First-principles data

CuRh2N2Cl2 (R3m, #160) | PBEsol | length of lattice vector a: 6.204 Å | unit-cell parameter c: 17.25 Å | ρ: 6.383 g/cc | mean nearest-neighbour distance: 2.053 Å | d_min(Cl–first shell): 2.277 Å | distance from Cl to its farthest first-shell neighbor: 2.628 Å
Nb2Mo2CN3 (P2/m, #10) | PBE | electronic DOS in a window of about ±0.2 eV centered on the Fermi energy: 0.280 states/eV per atom
VNbS4, ultrathin sheet, +2% uniaxial strain along a shortest lattice vector, other dimensions held | PBE | electronic DOS in a window of about ±0.2 eV centered on the Fermi energy: 0.410 states/eV per atom | spin polarisation near the Fermi level: -35.20 % | maximum site-projected spin moment: 1.038 μB | strain energy per atom: 3.353 meV per atom | 2D uniaxial stress σ (positive in tension): 1.853 N/m
Zn3InAlO6 (R3m), -1.2% uniaxial strain along [1-100] | PBEsol | strain energy per atom: 0.832 meV per atom | σ_uniaxial (tensile > 0): -1.767 GPa
ordered Ge0.25Si0.75 (Imm2, #44), +1.5% biaxial strain in the (010) plane | GW (G0W0 from PBE) | calculated minimum direct band gap: 1.038 eV
Ag2In3 (P-3m1) | PET-OMat-S (machine-learned potential) | bulk elastic modulus: 53 GPa
cristobalite-type BPO4 (I-4) | PBEsol | lowest zone-center optical phonon frequency (negative if imaginary): 223.0 cm⁻¹ | average ε∞: 2.634 | long-wavelength refractive index n∞ averaged over polarisation directions: 1.623 | optical birefringence (extraordinary minus ordinary): 0.006; vs experiment: electronic permittivity = 2.7 (tetragonal I-4, single crystal, in the basal plane, 300 K, FTIR reflectivity), refractive index = 1.597 (high-cristobalite type, at 589 nm, mean index), size of the birefringence = 0.0056 (at 589 nm)
BaTeSe (Fmmm), +1% biaxial strain in the (010) plane | HSE06@PBE | calculated minimum direct band gap: 1.768 eV
ordered Ge0.25Si0.75O2 (C2/m, #12), +1% biaxial strain in the (001) plane, other dimensions held | PET-OMat-S (machine-learned potential) | strain energy per atom: 3.403 meV per atom | ⟨σ∥⟩ (tension positive): 6.351 GPa
gallium monosulfide, ultrathin sheet | PET-OMAD-S (machine-learned potential) (remark: without LO-TO splitting) | top zone-centre optical mode: 354 cm⁻¹
elpasolite caesium lithium yttrium chloride, +2% uniaxial strain along [110] | r2SCAN | calculated minimum direct band gap: 5.436 eV; vs experiment: unstrained Cs2LiYCl6 (Fm-3m): band gap = 7.5 eV (estimate from optical spectroscopy)
Ba2TiSnO6 (P4/mmm, #123), at 16 GPa | rigid-ion Morse (force field) | V/N: 12.3 Å^3/atom